First-principles data

| Formula | Symmetry | System | experiment | Method | Remark | Result |
|---|---|---|---|---|---|---|
| W2NiAl3 | R-3m, rhombohedral | -4.5% uniaxial strain along [0001], other dimensions held | - | r²SCAN | - | lowest zone-centre optic mode frequency (negative when imaginary) 130.5 cm-1 |
| Be2CdZnSe2S2 | C2, monoclinic | - | - | PBEsol | - | lowest zone-centre optic mode frequency (negative when imaginary) 86.82 cm-1; direction-averaged optical dielectric constant 6.374; direction-averaged n(0) 2.525 |
| Co2RuSi2 | I4/mmm, tetragonal | +2% biaxial strain in the (001) plane, other dimensions held | - | HSE06 | - | DOS within ~0.2 eV of EF 0.224 states/eV per atom; spin polarisation of the electronic states near the Fermi level -34.66 %; highest spin moment of any atom 1.002 Bohr magnetons; energy relative to the unstrained structure -70.42 meV per atom; avg. in-plane stress (+ = tension) 1.224 GPa |
| Hf2N | Pnnm, orthorhombic | - | - | PBEsol | - | D_calc 13.66 g cm⁻³; average nearest-neighbour interatomic distance 2.221 Å; length of lattice vector a 5.168 Å; lattice parameter b 5.435 Å; cell length c 3.213 Å; average nearest-neighbor distance at the 3-coordinate Hf site 2.226 Å |
| Na2LiSb | F-43m, cubic | - | - | DD-RSH-CAM | - | calculated minimum direct band gap 1.530 eV |
| HfSnS3Te | P3m1 | - | - | rVV10 | - | DOS within ~0.2 eV of EF 0.363 states/eV per atom; Voigt–Reuss–Hill shear modulus 13.51 GPa; VRH-averaged elastic modulus E 35.64 GPa; single-crystal elastic constant C11 90.64 GPa; single-crystal elastic constant C12 29.53 GPa; single-crystal elastic constant C13 14.43 GPa |
| Mg3TiRh4 | R-3m, rhombohedral | - | - | PET-MAD-S 1.6 (machine-learned potential) | - | Voigt–Reuss–Hill shear modulus 78.95 GPa; VRH-averaged elastic modulus E 199.1 GPa; single-crystal elastic constant C11 242.8 GPa; single-crystal elastic constant C12 86.66 GPa; single-crystal elastic constant C13 87.44 GPa; single-crystal elastic constant C33 240.1 GPa |
| HfV4W | F-43m, cubic | - | - | TM | - | volume per atom 15 Å3/atom |
| MgSnBr6 | R-3 | -1.5% biaxial strain in the (0001) plane | - | r²SCAN | without LO-TO splitting | highest Γ-point phonon frequency 223 cm-1 |
| VRu2 | Immm, orthorhombic | -1.6% biaxial strain in the (100) plane | - | MACE-MPA-0 (machine-learned potential) | - | volume per atom 14 Å3/atom |
| TiCu2Al | Fm-3m | - | a = 6.024 Å | r²SCAN | - | length of lattice vector a 5.980 Å; D_calc 6.271 g cm⁻³; average nearest-neighbour interatomic distance 2.590 Å |
| Ge3P4 | P-43m, cubic | - | - | HSEsol | - | calculated minimum direct band gap 0.774 eV |
| CdZn7S7Se | P3m1, trigonal | - | - | rMS-RPBEl | - | electron effective mass 0.19 m_e |
| ordered In0.5Al0.5S | C2/c, monoclinic | - | - | r²SCAN | - | volume per atom 25 Å3/atom |
| Li5CuO4 | C2/m, monoclinic | -1.5% biaxial strain in the (100) plane | - | LDA+U | - | calculated energy gap 1.1 eV |
| Ba4Mn4Sn3Ge | I4mm, tetragonal | - | - | LDA | not the ground state; doubtful: it includes the strain energy of another functional's geometry | formation energy per atom -0.1 eV atom⁻¹ |
| ordered Ta0.5Nb1.5Se | P4mm, tetragonal | - | - | LDA | - | formation energy per atom -0.5 eV atom⁻¹ |
| NbTaW2Si2 | Fmm2, orthorhombic | - | - | PBEsol | - | lowest zone-centre optic mode frequency (negative when imaginary) 104.9 cm-1 |
| CaCo3SnGe | P-6m2, hexagonal | on the lattice of CaRh3SnGe | - | LDA | doubtful | magnetization M 0.0 μB per atom |
| AuCu4Sn3 | Pmm2, orthorhombic | - | - | HSE06 | - | volume per atom 18 Å3/atom |
| P4Se3 | Pnma | on the lattice of As4Se3 | - | rVV10 | - | lowest zone-centre optic mode frequency (negative when imaginary) 22.57 cm-1 |
| Na2SiSeO6 | R3, rhombohedral | - | - | GW (G₀W₀@r2SCAN) | - | calculated energy gap 6.0 eV |
| BaAl2Te4 | Cccm, orthorhombic | - | - | r2SCAN+D4 | - | formation energy per atom -1.1 eV atom⁻¹ |
| Al4PAs2Sb | P-42m, tetragonal | +2.4% uniaxial strain along [110], other dimensions held | - | LDA | - | calculated minimum direct band gap 0.513 eV |